DFT results

With HSE06, we obtain for SrPtTeO6 (space group P312) (under biaxial strain of -1.5% in the (0001) plane) a calculated smallest direct gap of 4.306 eV.

Calculations on Hf2ZrS6 (space group Cm) (+1% uniaxial strain parallel to [100]) with PBEsol yield a calculated smallest direct gap of 0.948 eV.

With GW (G0W0@r2SCAN), we obtain for CaTl2I4 (space group C2/m) (-1.2% uniaxial strain parallel to [010]) a calculated smallest direct gap of 4.335 eV.

Calculations on In2Sb2S3Se3 (space group R3m) (under biaxial strain of +2% in the (0001) plane) with r2SCAN yield a calculated smallest direct gap of 1.205 eV.

With PBEsol, we obtain for Cs5H3F2 (space group C2/m) (+2.4% biaxial strain parallel to (001), zero out-of-plane strain) a calculated smallest direct gap of 2.768 eV.

With HISS+SOC, we obtain for Mg2ZrO4 (space group Imma) a calculated smallest direct gap of 6.382 eV.

With HSE06, we obtain for Mg3CdSe4 (space group R-3m) a calculated smallest direct gap of 2.346 eV.

Calculations on zinc-blende ZnO (under biaxial strain of +1.6% in the (110) plane) with r2SCAN0 yield a calculated smallest direct gap of 3.286 eV. In experiments on unstrained ZnO (zinc blende, F-43m), the band gap is 3.27 eV.

Calculations on CsKSb2SSe3 (space group P1) (under biaxial strain of -2.25% in the (001) plane) with CAM-B3LYP yield a calculated smallest direct gap of 4.867 eV.

With B1WC, we obtain for Mg2Ga2Se3Te2 (space group P-3m1) (on the lattice of Mg2Al2Se3Te2) a calculated smallest direct gap of 2.196 eV.

Calculations on Rb2CaI3Cl (space group Immm) with DD-r2SCANH yield a calculated smallest direct gap of 6.502 eV.

With PBEsol, we obtain for SrThBr6 (space group R-3) (under biaxial strain of -1% in the (0001) plane) a calculated smallest direct gap of 4.057 eV.

Calculations on Cu2ZnSnO4 (space group C2/m) with r2SCAN yield a calculated smallest direct gap of 0.904 eV.

With PBEsol, we obtain for Ba2TiPtO6 (space group Fm-3m) a calculated smallest direct gap of 0.996 eV.

With r2SCAN+D4, we obtain for epsilon-InSe (space group P-6m2) (P = 2 GPa) a calculated smallest direct gap of 0.850 eV. As measured, InSe (P-6m2) at ambient pressure has a band gap of 1.31 eV (4 K, near-band-edge photoluminescence peak).

Calculations on B2AsSb (space group R3m) (+1.5% uniaxial strain parallel to [1-100]) with GLLB-SC yield a calculated smallest direct gap of 1.380 eV.

Calculations on LaInSe2 (space group Pmn2_1) with TM yield a calculated smallest direct gap of 1.282 eV.

With HSE06, we obtain for NaAg3TiSe4 (space group P-43m) a calculated smallest direct gap of 2.615 eV.

Calculations on ZrTiPt2Si2 (space group P-4m2) with sX-LDA yield a calculated smallest direct gap of 1.168 eV and a direction-averaged hole mass mh (harmonic mean) of 0.605 m_e.

Calculations on BaSrTe2 (space group P4/mmm) with HSE06 yield a calculated smallest direct gap of 2.404 eV.

With r2SCAN, we obtain for Na2Te5 (space group C2/m) a calculated smallest direct gap of 0.343 eV.

Calculations on Pb2Zn3S2Se3 (space group R3m) with PBE0 yield a calculated smallest direct gap of 2.123 eV.

With r2SCAN, we obtain for KMgCuS2 (space group P2/c) (at 4.5 GPa) a calculated smallest direct gap of 2.275 eV.

Calculations on In4Al2AsP5 (space group P3m1) with WC yield a calculated smallest direct gap of 0.558 eV.